First-principles data

## Te5O4F22 [I4/mmm, No. 139]
DFT (r2SCAN) results
crystallographic density Dx: 2.84 g/cm3
E_compound − E_competing phases: 18 meV/atom
E_coh per atom: 3.31 eV per atom

## Ba2BiNiO6 [R-3m]
r2SCAN+U results
crystallographic density Dx: 7.14 g/cm3
E_compound − E_competing phases: 42 meV/atom

## Pd6ZnSi2 [P-62m]
DFT (r2SCAN) results
magnetic moment: 0.0 μ_B/atom

## AuZn2AlPo4 [I-4]
r2SCAN+rVV10 results
atomic volume: 32 Å^3/atom

## Si [R-3]
DFT (PBE) results
ΔEf: 0.3 eV per atom

## RuHgK2Cl6 [Fm-3m, No. 225]
r2SCAN+rVV10 results
calculated band-gap energy: 0.0 eV

## Sc3Ti2Pt3C [P63/mcm]
DFT (r2SCAN) results
calculated band-gap energy: 0.0 eV

## V5B4S4 [Pm, No. 6]
DFT (PBE) results
ΔEf: -0.8 eV per atom

## Fe2O2F [C2/c, No. 15]
DFT (r2SCAN) results
crystallographic density Dx: 4.99 g/cm3
E_compound − E_competing phases: 30 meV/atom
E_coh per atom: 5.01 eV per atom

## Na6Si2O7 (hexasodium disilicate) [P-1, No. 2]
DFT (r2SCAN) results
ΔEf: -2.4 eV per atom
measured: Na6Si2O7 (phase not stated): formation enthalpy = -3632 kJ/mol (298 K)

## CuLi3O3 [P42/mnm, No. 136]
r2SCANh results
calculated minimum direct energy gap: 2.71 eV
crystallographic density Dx: 3.32 g/cm3
E_compound − E_competing phases: -48 meV/atom
measured: density = 3.17 g/cm³ (Li3AuO3 type, powder)

## NiFe15 [R-3m, No. 166]
DFT (r2SCAN) results
ΔEf: 0.0 eV per atom

## K2CuVS4 [Fddd]
hybrid DFT (HSE06) results
calculated band-gap energy: 2.3 eV

## BaBeO4H4 [P-1, No. 2]
r2SCAN+rVV10 results
magnetic moment: 0.0 μ_B/atom

## Cu2Ni3SrSi3 [Cmcm, No. 63]
DFT (r2SCAN) results
atomic volume: 14 Å^3/atom

## La2Zn9Al8 [R-3m]
DFT (r2SCAN) results
ΔEf: -0.2 eV per atom

## GdSI [P21/c, No. 14]
r2SCAN+D3 results
magnetic moment: 0.0 μ_B/atom

## NbMg2N3 [C2/m, No. 12]
hybrid DFT (HSE06) results
magnetic moment: 0.0 μ_B/atom

## Li2MgPb [F-43m]
DFT (r2SCAN) results
ΔEf: -0.3 eV per atom

## NaLuW2O8 (sodium lutetium double tungstate) [C2/c, No. 15]
hybrid DFT (HSE06) results
calculated band-gap energy: 6.2 eV

## Cs2K2Ti3F12 [R-3m]
r2SCAN+U results
atomic volume: 17 Å^3/atom

## RhCoMnSb [F-43m, No. 216]
DFT (r2SCAN) results
ΔEf: -0.3 eV per atom

## LaTeBr [P4/nmm, No. 129]
r2SCAN+D4 results
remark: the crystal is unstable
reaction energy for loss of bromine as a solid: 2.47 eV per Br atom

## BaCsI3 [R-3, No. 148]
DFT (PBE) results
calculated minimum direct energy gap: 4.15 eV

## Cs2SeCl6 (cesium hexachloroselenate(IV)) [P42/m, No. 84]
r2SCAN+rVV10 results
atomic volume: 37 Å^3/atom
measured: Cs2SeCl6 (Fm-3m): volume = 30.00 Å³/atom (diffraction)

## Ge9As2Te9 [R3m]
r2SCAN+rVV10 results
ΔEf: 0.0 eV per atom

## MgZnS2 [I-42d]
DFT (PBE) results
ΔEf: -1.1 eV per atom

## AlOF (aluminium oxyfluoride) [R3m, No. 160]
DFT (r2SCAN) results
magnetic moment: 0.0 μ_B/atom

## NiCs2Sb2 [I4/m, No. 87]
DFT (r2SCAN) results
atomic volume: 50 Å^3/atom

## Ba2Sb3 [Fmmm]
DFT (PBE) results
ΔEf: -0.8 eV per atom

## HfAs2 (hafnium diarsenide) [Pnma, No. 62]
DFT (r2SCAN) results
ΔEf: -0.8 eV per atom

## Cs3NbO2(O2)2 [P1]
DFT (r2SCAN) results
magnetic moment: 0.0 μ_B/atom